Calculated properties

In2CO (P3m1)
functional: AM05
density of states within about 0.2 eV of the Fermi level: 0.184 states/eV per atom
mean Fermi velocity: 4.331 10⁵ m/s

PdCo (Pm-3m), same cell size and shape as CoFe
functional: r²SCAN+rVV10
density of states within about 0.2 eV of the Fermi level: 0.852 states/eV per atom
spin polarisation near the Fermi level: -82.97 %
shear modulus (Hill average): 75.70 GPa
Young's modulus (Hill average): 211.5 GPa
elastic constant C11: 358.6 GPa
elastic constant C12: 332.6 GPa

BiSc (Fm-3m), same cell size and shape as ScSb
functional: DFT (r2SCAN)
density of states within about 0.2 eV of the Fermi level: 0.158 states/eV per atom
mean Fermi velocity: 6.815 10⁵ m/s

B2 RuZr (Pm-3m), 8 GPa
functional: DFT (PBEsol)
density of states within about 0.2 eV of the Fermi level: 0.294 states/eV per atom
melting point: 2608 K
observed: RuZr (CsCl type, Pm-3m) at ambient pressure: melting point 2100 °C

NbMoS3Se (P3m1)
functional: DFT-LDA
density of states within about 0.2 eV of the Fermi level: 0.460 states/eV per atom

Cd2RhW (Fm-3m)
functional: DFT-LDA
density of states within about 0.2 eV of the Fermi level: 1.986 states/eV per atom
mean Fermi velocity: 1.536 10⁵ m/s

PtMo (P-3m1)
functional: optB88-vdW
density of states within about 0.2 eV of the Fermi level: 1.072 states/eV per atom

NbHf2N3 (P-3m1)
functional: DFT (PBE)
density of states within about 0.2 eV of the Fermi level: 0.333 states/eV per atom

MoTaN2 (P3m1), ε_[0001] = +1%, uniaxial
functional: WC
density of states within about 0.2 eV of the Fermi level: 0.326 states/eV per atom

TaWCo6 (P-6m2), -3.6% biaxial strain in the (11-20) plane, other dimensions held
functional: DFT (PBEsol)
density of states within about 0.2 eV of the Fermi level: 0.845 states/eV per atom
energy relative to the unstrained cell: 75.72 meV/atom

α-WC, same cell size and shape as WN
functional: DFT (PBEsol)
density of states within about 0.2 eV of the Fermi level: 0.131 states/eV per atom
shear modulus (Hill average): 315.9 GPa
Young's modulus (Hill average): 766.9 GPa
elastic constant C11: 827.2 GPa
elastic constant C12: 285.1 GPa
elastic constant C13: 205.4 GPa
observed: unstrained WC (P-6m2): shear modulus 270 GPa (298 K), C11 720 GPa (single crystal), C12 254 GPa (single crystal, ultrasonic pulse-echo), C13 267 GPa (single crystal); unstrained WC (simple hexagonal, P-6m2): Young's modulus 696 GPa

CdSi2 (R-3m)
functional: DFT (PBEsol)
density of states within about 0.2 eV of the Fermi level: 0.275 states/eV per atom
mean Fermi velocity: 11.46 10⁵ m/s

1T-TiSe2
functional: DFT (PBEsol)
density of states within about 0.2 eV of the Fermi level: 0.319 states/eV per atom
mean Fermi velocity: 4.263 10⁵ m/s

Sn2NbS6 (P-3m1)
functional: DFT-LDA
density of states within about 0.2 eV of the Fermi level: 0.265 states/eV per atom

AlNaSi (P4/nmm), biaxially strained by +2.25% in the (001) plane
functional: DFT (r2SCAN)
density of states within about 0.2 eV of the Fermi level: 0.124 states/eV per atom
energy relative to the unstrained cell: 6.760 meV/atom
mean in-plane stress, positive in tension: 2.278 GPa

CuNb2 (P4/mmm)
functional: DFT (PBE)
density of states within about 0.2 eV of the Fermi level: 0.716 states/eV per atom
mean Fermi velocity: 4.370 10⁵ m/s